Within PBEsol, NbMoS2Se2 (No. 156) (-0.8% biaxial strain in the (0001) plane) is found to have an electronic density of states near the Fermi level (within about 0.2 eV) of 0.463 states/eV per atom.
PtNi2CuAl2 (No. 99) was studied in WC, where its electronic density of states near the Fermi level (within about 0.2 eV) equals 0.450 states/eV per atom.
Within PBE, LaGa2 (P6/mmm) is found to have an electronic density of states near the Fermi level (within about 0.2 eV) of 0.541 states/eV per atom and an average Fermi velocity of 4.792 10⁵ m/s.
MnFeSn (P63/mmc) was studied in PBE, where its electronic density of states near the Fermi level (within about 0.2 eV) equals 1.167 states/eV per atom, its spin polarization near the Fermi level equals -48.28 % and its largest on-site spin moment equals 2.717 Bohr magnetons.
Within PBE, AgY2Ge2 (P4/mbm) (+2% biaxial strain in the (100) plane, other dimensions held) (remark: doubtful: the average over energy may be far from the value at the Fermi level itself, and can even change the other way) is found to have an electronic density of states near the Fermi level (within about 0.2 eV) of 0.513 states/eV per atom.
bcc cobalt metal was studied in r2SCAN, where its electronic density of states near the Fermi level (within about 0.2 eV) equals 0.954 states/eV per atom, its average Fermi velocity equals 4.941 10⁵ m/s, its spin polarization near the Fermi level equals -71.89 % and its largest on-site spin moment equals 2.028 Bohr magnetons. In the lab, Co (Im-3m) shows an ordered moment of 1.7 μB (film, for Co).
Within r2SCAN+rVV10, TiNbS3Se (No. 156) is found to have an electronic density of states near the Fermi level (within about 0.2 eV) of 0.471 states/eV per atom.
ordered Ta0.5Nb0.5Al3 (No. 123) (-1% biaxial strain in the (001) plane) was studied in WC, where its electronic density of states near the Fermi level (within about 0.2 eV) equals 0.128 states/eV per atom.
PrPt4In (F-43m) (+1% biaxial strain in the (001) plane) was studied in PBEsol, where its electronic density of states near the Fermi level (within about 0.2 eV) equals 1.728 states/eV per atom, its spin polarization near the Fermi level equals 71.92 %, its largest on-site spin moment equals 1.836 Bohr magnetons, its ΔE vs. the undeformed cell equals 2.450 meV/atom and its average of the two in-plane principal stresses (tension taken as positive) equals 2.181 GPa.
Within PBEsol+SOC, WC-type tantalum(III) nitride is found to have an electronic density of states near the Fermi level (within about 0.2 eV) of 0.026 states/eV per atom.
Mn2OSeI2 (No. 25) was studied in LDA, where its electronic density of states near the Fermi level (within about 0.2 eV) equals 0.308 states/eV per atom, its spin polarization near the Fermi level equals 45.22 % and its largest on-site spin moment equals 4.156 Bohr magnetons.
NiAs-type platinum monobismuthide was studied in revTPSS, where its electronic density of states near the Fermi level (within about 0.2 eV) equals 0.451 states/eV per atom and its average Fermi velocity equals 9.143 10⁵ m/s.
MnPtPdNi (Pmmm) (+5.4% shear strain between [001] and [100]) was studied in PW91, where its electronic density of states near the Fermi level (within about 0.2 eV) equals 0.898 states/eV per atom, its average Fermi velocity equals 3.391 10⁵ m/s, its spin polarization near the Fermi level equals -20.28 %, its largest on-site spin moment equals 3.855 Bohr magnetons, its ΔE vs. the undeformed cell equals 13.97 meV/atom and its shearing stress (τ) equals 5.906 GPa.
Ge2SiC (P3m1) (at 1.5 GPa) was studied in rev-vdW-DF2, where its electronic density of states near the Fermi level (within about 0.2 eV) equals 0.418 states/eV per atom and its average Fermi velocity equals 6.228 10⁵ m/s.
Within r2SCAN, HfNbC2 (No. 166) is found to have an electronic density of states near the Fermi level (within about 0.2 eV) of 0.310 states/eV per atom and an average Fermi velocity of 6.656 10⁵ m/s.
gold dioxide (No. 63) was studied in r2SCAN+rVV10, where its electronic density of states near the Fermi level (within about 0.2 eV) equals 0.754 states/eV per atom.